{"compound": "tetragonal W₅Ti₄Ta", "space_group": "P4/mmm", "method": "LDA", "remark": "doubtful: it includes the strain energy of another functional's geometry", "formation energy [eV atom⁻¹]": 0.0}
{"compound": "triclinic GaSbO₄", "space_group": "P1", "method": "PET-MAD-S 1.6+D3(BJ) (machine-learned potential)", "remark": "without LO-TO splitting", "highest optical phonon frequency at Γ [1/cm]": 977}
{"compound": "hexagonal AuAgK₂Se₂", "space_group": "P6̄m2", "method": "PBEsol", "computed band gap Eg [eV]": 0.0}
{"compound": "triclinic C₆H₄F₄Br₂N₂", "space_group": "P1̄", "method": "r2SCAN+D3(BJ)", "remark": "doubtful", "conduction-band effective mass [m0]": 5.62}
{"compound": "Ti5VAg8", "space_group": "Cmmm", "system": "+2.4% biaxial strain in the (001) plane, other dimensions held", "method": "PBEsol", "remark": "not the ground state", "N(E) within ~0.4 eV of EF [states/eV per atom]": 0.770, "spin polarisation near the Fermi level [%]": 14.82, "maximum site-projected spin moment [μB]": 2.127, "ΔE vs. the undeformed cell [meV atom⁻¹]": 17.19, "mean in-plane normal stress in the tension-positive convention [GPa]": 6.524}
{"compound": "monoclinic PtTi₂ZrSi₄", "space_group": "Pm", "method": "r2SCAN", "cell volume per atom [Å³/atom]": 16}
{"compound": "rhombohedral Ac₂OH₄", "space_group": "R3̄m", "method": "r2SCAN", "formation energy [eV atom⁻¹]": -1.3}
{"compound": "double perovskite TaAlSr₂O₆", "system": "(110) biaxial strain, ε = +0.5%", "method": "PBEsol", "conduction-band effective mass [m0]": 0.79}
{"compound": "C20H18N4", "space_group": "P-1", "measured": "volume 9.66 Å³/atom (110 K, diffraction)", "method": "r2SCAN+D3(BJ)", "cell volume per atom [Å³/atom]": 9}
{"compound": "Al4Te3S3", "space_group": "Cm", "method": "vdW-DF-C09", "formation energy [eV atom⁻¹]": -0.8}
{"compound": "NbBSe", "space_group": "R-3m", "method": "r2SCAN", "N(E) within ~0.2 eV of EF [states/eV per atom]": 0.219}
{"compound": "cubic Ta₃Ba₄NaO₁₂", "space_group": "Im3̄m", "system": "applied [110]–[001] shear of +1.5%", "method": "r2SCAN", "conduction-band effective mass [m0]": 0.83}
{"compound": "VAg3", "space_group": "Pm-3m", "method": "TM", "cell volume per atom [Å³/atom]": 17}
{"compound": "monoclinic Cu₅V₄O₁₂", "space_group": "C2/c", "method": "r2SCAN", "cell volume per atom [Å³/atom]": 10}
{"compound": "tetragonal CSe₂", "space_group": "P4₂/mnm", "system": "under an applied pressure of 1 GPa", "method": "GLLB-SC", "remark": "doubtful", "conduction-band effective mass [m0]": 1.25}
{"compound": "MgLi5", "space_group": "P-62m", "method": "r2SCAN", "N(E) within ~0.2 eV of EF [states/eV per atom]": 0.415}